Computed values

1. GeHfSi3Ti [C2, No. 5]: GGA-PBE volume 15.7 A^3/atom
2. Nb3W [P4/mmm, No. 123], -0.8% equibiaxial strain in (100): r²SCAN volume 17.3 A^3/atom
3. beta-Mo2N: GGA-PBE volume 12.1 A^3/atom; vs experiment: volume 11.76 Å³/atom (diffraction)
4. 4H-CSi [P6_3mc, No. 186], -1.5% equibiaxial strain in (10-10): GGA-PBEsol volume 10.1 A^3/atom; vs experiment: unstrained CSi (24-layer polytype, R3m): volume 10.37 Å³/atom (diffraction)
5. P4TlY3Zn [P-43m, No. 215]: r²SCAN volume 30.2 A^3/atom
6. C2NbZr [R-3m, No. 166]: GGA-PBE volume 12.1 A^3/atom
7. α-quartz O2Si: GGA-PBE volume 13.3 A^3/atom; vs experiment: volume 12.54 Å³/atom (diffraction)
8. Ga5PAs4 [R3m]: PET-MAD-S 1.6 (machine-learned potential) volume 22.3 A^3/atom
9. Pd [Fm-3m, No. 225]: EAM (force field) volume 14.7 A^3/atom; vs experiment: volume 14.71 Å³/atom (diffraction)
10. HgB2TiO6 [R-3], -0.75% biaxial strain in the (0001) plane: GGA-PBEsol volume 10.4 A^3/atom
11. C5GeSi5Sn [Pm, No. 6], -1% equibiaxial strain in (001): GGA-PBEsol volume 12.2 A^3/atom
12. RuPb2TaO6 [Fm-3m], -3% biaxial strain in the (111) plane: PET-OMat-S (machine-learned potential) volume 12.8 A^3/atom
13. B2N4ScY [Cm, No. 8]: r²SCAN volume 12.2 A^3/atom
14. Se [P3121], -1% uniaxial strain along [11-20]: r²SCAN+D3(BJ) (remark: doubtful: it relaxed to a cell whose proportions differ from the given one's by over 8%) volume 26.7 A^3/atom; vs experiment: unstrained Se (P3121): volume 26.10 Å³/atom (diffraction)
15. B2O7PbSc2 [R32, No. 155], +2% uniaxial deformation along [0001]: GGA-PBE volume 17.2 A^3/atom
16. Al4P3As [Cm]: GFN1-xTB (tight binding) volume 21.4 A^3/atom